DFT results

crystal, space group, method, net spin moment [μ_B/atom], experiment
Fe4Co, I4/m, r2SCAN, 2.5, -
CrSnSe2, P1, r2SCAN, 0.0, -
YbPdF4, I4/mcm, r2SCAN, 0.0, -
BaRuCl6, C2/c, r²SCAN+rVV10, 0.0, -
BaPb2MnSe4, Cmcm, r²SCAN+rVV10, 0.0, -
ScZr4In, Cmmm, r2SCAN, 0.1, -
Zr6FeS2, Pnnm, r2SCAN, 0.0, -
LaCe3Se4, Cmmm, r²SCAN+rVV10, 0.0, -
Ba3Ce2O5F2, I4/mmm, r²SCAN+U, 0.0, -
Mn4NiAl5, P4/mmm, r2SCAN, 0.0, "Ni0.2Mn0.8Al (alloy, Pm-3m): saturation moment per atom = 0.62 μB (4 K, vibrating sample magnetometry)"
Na2CaRuO4, Imma, r2SCAN, 0.0, -
Ti2VCo, Fm-3m, r2SCAN, 0.5, -
VWMn4, F-43m, r2SCAN, 0.2, -
Ba4Mn3ScO12, R-3m, r²SCAN+U, 0.0, -
FeCo2Pt, I-4m2, r2SCAN, 1.8, -
VCr5Mn6, Cmmm, r2SCAN, 0.3, -
TiMnIrSi, F-43m, r2SCAN, 0.0, -
Y3Fe8Co, R-3m, r2SCAN, 1.6, -
Sc6RuCu, I4/mmm, r2SCAN, 0.0, -
ScFe6In6, Immm, r2SCAN, 1.1, -
KLiIrBr6, P-31c, r²SCAN+rVV10, 0.1, -
Na2CaPaS4, P2/m, r2SCAN, 0.0, -
Sc2Mo4Co3C3, C2/c, r2SCAN, 0.2, -
CeRhAs, Pnma, r2SCAN, 0.0, -